Computed values

Formula; Space group; System; Functional; Remark; Highest optical phonon frequency at Γ [cm-1]; experiment
trigonal cadmium germanium nitride; P3m1; -; DFT (PBE); without LO-TO splitting; 785; -
YSc2N3; Immm; -0.5% uniaxial strain along [100]; SevenNet-l3i5 (machine-learned potential); without LO-TO splitting; 559; -
tetragonal Hf2WC3; I4/mmm; -; PET-OMat-S (machine-learned potential); without LO-TO splitting; 675; -
arsenic trichloride; -; 2D form; PET-MAD-S 1.6 (machine-learned potential); without LO-TO splitting; 322; -
Al2AsSb; R3m; +1% uniaxial strain along [11-20]; SevenNet-0 (machine-learned potential); without LO-TO splitting; 312; -
orthorhombic FeTeSe; Pmn21; -0.75% [010] uniaxial strain; PET-OMat-S (machine-learned potential); without LO-TO splitting; 277; -
trigonal AlMoN2; P-3m1; -; r2SCAN meta-GGA; without LO-TO splitting; 739; -
Sr2MgWO6; I4/m; -1.2% biaxial strain in the (001) plane; DFT (PBE); without LO-TO splitting; 822; unstrained Sr2MgWO6 (I4/m): highest zone-centre phonon = 857 cm⁻¹ (powder, Raman)
tetragonal MnFeCo2; P4/mmm; -; PET-OMat-S (machine-learned potential); without LO-TO splitting; 299; -
2H-tungsten disulfide; -; -2.25% [11-20] uniaxial strain; SevenNet-l3i5+D3(BJ) (machine-learned potential); without LO-TO splitting; 442; unstrained WS2 (P63/mmc): highest zone-centre phonon = 438.3 cm⁻¹ (powder, 300 K, infrared reflectance)
monoclinic SnGe5N8; Pm; -; PET-OMat-S (machine-learned potential); without LO-TO splitting; 894; -
rhombohedral InAl3O6; R3; (0001) biaxial strain, ε = +1%; DFT (PBEsol); without LO-TO splitting; 688; -
cubic zinc sulfate; F-43m; -; DFT (PBEsol); without LO-TO splitting; 1134; -
tetragonal TaW2Co2; I4/mmm; -; MACE-MPA-0 (machine-learned potential); without LO-TO splitting; 173; -
trigonal MgAl2; P-3m1; at the lattice parameters of CdAl2; PET-OMat-S (machine-learned potential); without LO-TO splitting; 211; -
hexagonal HfVN2; P-6m2; -; PET-OMat-S (machine-learned potential); without LO-TO splitting; 619; -